Simulation summary

crystal & space group & case & theory & remark & result & observed \\
\hline
ZnSiN2 & R-3m & neutral N vacancy, 28-atom cell, from the pure elements & PBEsol & - & formation energy 3.83 eV & - \\
Mo & Im-3m & (001) surface, 6.3 Å film & PW91 & - & density of states within about 0.2 eV of the Fermi level 1.244 states/eV per atom & - \\
InGaSe2 & R3m & sheet, 1 layer & LDA & doubtful & electron affinity 4.63 eV & - \\
CoTe₂ & - & (010) thin film, about 9 Å thick, with S for the outermost Te & PBE & - & work function 5.00 eV & - \\
Cd3ZnSe4 & Cm & (010) surface, 6.3 Å film & rSCAN & - & electron affinity 3.89 eV & - \\
CdMgF₄ & P4/mmm & - & PBEsol & - & lattice constant a 3.636 Å; lattice constant c 5.243 Å & - \\
CoReP & Pnma & - & SevenNet-l3i5 (machine-learned potential) & - & formation energy -0.42 eV per atom & - \\
marcasite-type NiSb₂ & - & neutral nickel-site vacancy, 24-atom cell & PBE & - & mean outward shift of the defect site's first shell of neighbours -0.045 Å; largest shift of a host atom 0.074 Å & - \\
ZnGeAsP & I2₁2₁2₁ & - & LDA & - & volume 20.5 Å³ per atom & - \\
PbSnS₂ & P4/mmm & - & PBE & doubtful: the cell and its end members may not have kept one structure & energy of mixing from PbS and SnS in the Fm-3m structure 7.063 meV/atom & - \\
ZnBe₃STeSe₂(010) surface & Cm & 3.8 Å film & r2SCAN+D4 & - & calculated band gap 2.25 eV & - \\
W₆C₅(110) surface & C2/m & 8.7 Å film & PBE & - & surface energy 2.19 J/m² & - \\
Sn₂Si₅ & R3m & substitutional antimony on the tin site (site 1 of 4), 1 in 12 & PET-MAD-S 1.6 (machine-learned potential) & - & substitution energy 0.25 eV & - \\
Na₄SiGeO₆ & Cm & - & PBE0 & - & calculated band gap 5.70 eV & - \\
GeTiO₃ & R-3 & isolated sheet, 2 layers & LDA & - & ionization potential 5.42 eV & - \\
Al₃GaP₂As₂ & P1 & neutral phosphorus antisite on the arsenic site (next to 2 Al and 2 Ga), 32-atom cell, from the pure elements & PBE & doubtful: it includes the strain energy of another functional's geometry & formation energy -0.28 eV & - \\
GeSc₂Se₂Te₂ & Imm2 & - & PW91 & - & calculated band gap 0.41 eV & - \\
Mo₂NbTaO₁₁ & R3m & - & PBE+D3(BJ) & - & lattice constant a 5.674 Å; lattice constant c 25.25 Å; density 4.541 g/cm³; mean distance to the nearest neighbour 1.812 Å; mean spacing of the layers 8.417 Å & - \\
Al₂GaInO₆ & Cm & - & PBEsol & - & mean electron effective mass 0.30 electron masses & - \\
TiGeO₄ & P-42₁m & neutral oxygen-site vacancy (next to 2 Ge and 1 Ti), 24-atom cell & LAK & - & calculated widest gap near the Fermi level 1.087 eV; calculated gap between filled and empty levels 1.087 eV & - \\
zircon-type ScAsO4 & I41/amd & (110) surface, 9.7 Å film & MACE-MPA-0 (machine-learned potential) & - & surface energy 0.73 J/m² & - \\
AlSb(110) surface & F-43m & 10.9 Å film & HSE06 & - & ionization potential 5.28 eV & ionisation energy = 5.22 eV (single crystal, (110) face, 2e+17 carriers per cm³, 300 K, p-type, photoemission threshold) \\
B2PN & P-4m2 & - & PBE & - & formation energy -0.29 eV per atom & - \\
AlV & P-6m2 & - & PBEsol & - & lattice constant a 2.732 Å; lattice constant c 4.375 Å & - \\
InScY₂N₄ & P4mm & - & PBEsol & - & volume 13.2 Å³ per atom & - \\
TaS2 & R-3m & - & PBE+D3(BJ) & - & volume 18.8 Å³ per atom & TaS2 (Fmm2): volume = 35.06 Å³/atom (diffraction) \\
NiPdSi₂(010) surface & P2₁/m & 10.1 Å film & r2SCAN & - & work function 4.85 eV & - \\
AlInCs₂Br₄Cl₂(100) surface & I4/mmm & 7.9 Å film & HSE06@PBE & doubtful: the cells may differ in a second way, such as a distortion that only some of them made, so their differences needn't come from the stated change & ionization potential 6.30 eV & - \\
Ir₃RhO₈ & Cmmm & neutral iridium-site vacancy (site 2 of 2), 24-atom cell & LDA & - & mean outward shift of the defect site's first shell of neighbours 0.078 Å; largest shift of a host atom 0.109 Å & - \\
ThSiO₄(110) surface & I4₁/amd & 7.6 Å film & PBEsol & - & calculated band gap 4.11 eV & - \\
SiGe₃H & - & isolated sheet & PBEsol & - & ionization potential 4.27 eV & - \\
Sc₂YN₃ & P4/mmm & - & LDA & - & formation energy -2.18 eV per atom & - \\